Computed values

With r2SCAN+U, we obtain for KCoO2 (I-42d) a formation energy of -1.4 eV/atom. With r2SCAN0, we obtain for Li2CO3 (P6_3/mcm, hexagonal) a calculated direct band gap of 7.65 eV, a theoretical density of 2.59 g/cm^3 and a ΔE vs. competing phases of 49 meV per atom. Experiment gives Li2CO3 (C2/c) an optical gap of 7.5 eV (roughly, between 7.1 and 7.6 eV by the onset's assumed shape, at 295 K, by reflection electron energy loss spectroscopy). Experiment gives Li2CO3 (monoclinic, C2/c) a density of 2.11 g/cm³.